HSE12s run on InGa₅BN₇ in R3m, no. 160 finished: cell volume per atom = 11.0 A^3/atom
HSE12s+SOC run on Pt3Rh in Pm-3m, at 2 GPa finished: cell volume per atom = 14.5 A^3/atom
HSE06 hybrid DFT run on Mg2PtAg in P4/mmm finished: cell volume per atom = 17.0 A^3/atom
GGA-PBEsol run on half-Heusler CuMgBi finished: cell volume per atom = 21.2 A^3/atom
PET-MAD-S 1.6 (machine-learned potential) run on CdZnSnSe₄ in I4̄, no. 82, biaxial ε_∥ = +1%, (001) plane finished: cell volume per atom = 27.7 A^3/atom
HSE06 hybrid DFT run on Hf2Ti2CN in Cmmm finished: cell volume per atom = 14.1 A^3/atom
SCAN run on double perovskite Ba₂ScSbO₆ finished: cell volume per atom = 13.9 A^3/atom
r2SCAN-L run on HfRh₂Pd in P4/mmm, no. 123 finished: cell volume per atom = 15.5 A^3/atom
GGA-PBEsol run on SnPbSi₆ in P4̄2m, no. 111 finished: cell volume per atom = 23.7 A^3/atom
r2SCAN-L run on La3CoSb in Pm-3m finished: cell volume per atom = 29.6 A^3/atom
GGA-PBEsol run on AlBNP in P3m1 finished: cell volume per atom = 11.4 A^3/atom
MEAM (force field) run on nickel trialuminide in C2/m, no. 12 (remark: doubtful: it relaxed to a cell whose proportions differ from the given one's by over 8%) finished: cell volume per atom = 14.1 A^3/atom
GFN1-xTB (tight binding) run on wurtzite AlAs in P63mc, -1.2% uniaxial strain along [0001] finished: cell volume per atom = 21.6 A^3/atom [lab value: unstrained AlAs (F-43m): volume = 22.67 Å³/atom (diffraction)]
PET-OMat-S+D3(BJ) (machine-learned potential) run on NaScSe2 in I-42d (remark: doubtful: it relaxed to a cell whose proportions differ from the given one's by over 8%) finished: cell volume per atom = 27.0 A^3/atom
non-SCC DFTB (tight binding) run on orthorhombic tridymite (silicon dioxide) in C222₁, no. 20, uniaxially strained by +0.8% along [100] finished: cell volume per atom = 14.1 A^3/atom [lab value: unstrained SiO2 (C2221): volume = 15.08 Å³/atom (diffraction)]
HSE06 hybrid DFT run on SrCd₂TeO₆ in R3̄, no. 148 finished: cell volume per atom = 13.9 A^3/atom
r2SCAN+D4 run on Sr₂SeI₂ in P3̄m1, no. 164 finished: cell volume per atom = 39.4 A^3/atom
r2SCAN+rVV10 run on zirconium ditelluride in R3̄m, no. 166 finished: cell volume per atom = 32.2 A^3/atom
r2SCAN+SOC run on TaZr2 in I4/mmm finished: cell volume per atom = 22.0 A^3/atom
HSE06 hybrid DFT run on W₂Co₆AlCu₃ in I4mm, no. 107 (remark: doubtful: the cell isn't fully relaxed) finished: cell volume per atom = 12.7 A^3/atom
BEEF-vdW run on TaNi₆Cd in P4/mmm, no. 123 finished: cell volume per atom = 12.9 A^3/atom
GGA-PBEsol run on stannite Cu2ZnGeS4 in I-42m finished: cell volume per atom = 18.2 A^3/atom
r2SCAN+D3(BJ) run on Mo₃S₃Se₂Te in Cm, no. 8, biaxial ε_∥ = +0.75%, (001) plane finished: cell volume per atom = 20.3 A^3/atom
HSE06 hybrid DFT run on A15 trichromium silicide, biaxial ε_∥ = -3.6%, (110) plane finished: cell volume per atom = 10.5 A^3/atom [lab value: unstrained Cr3Si (Pm-3n): volume = 11.81 Å³/atom (diffraction)]
HSE06 hybrid DFT run on ScZrN₂ in C2/m, no. 12 finished: cell volume per atom = 11.6 A^3/atom
r2SCAN meta-GGA run on Ta₃NbAsBi₃ in Cm, no. 8 finished: cell volume per atom = 21.5 A^3/atom
HSE06 hybrid DFT run on Sc₄Nb₄Sn₃Ge in I4mm, no. 107 finished: cell volume per atom = 20.8 A^3/atom
r2SCAN meta-GGA run on magnesium hexafluorostannate in R3̄, no. 148 finished: cell volume per atom = 11.4 A^3/atom
MACE-MPA-0 (machine-learned potential) run on CdPb3S4 in Pm-3m finished: cell volume per atom = 25.8 A^3/atom
SevenNet-l3i5 (machine-learned potential) run on SrTa₂S₅O in Cm, no. 8, uniaxially strained by +1% along [001] finished: cell volume per atom = 22.8 A^3/atom
GGA-PBEsol run on Li₂PbGeSe₂S₂ in Fmm2, no. 42 finished: cell volume per atom = 21.6 A^3/atom
r2SCAN meta-GGA run on TaCu2 in P63/mmc finished: cell volume per atom = 13.8 A^3/atom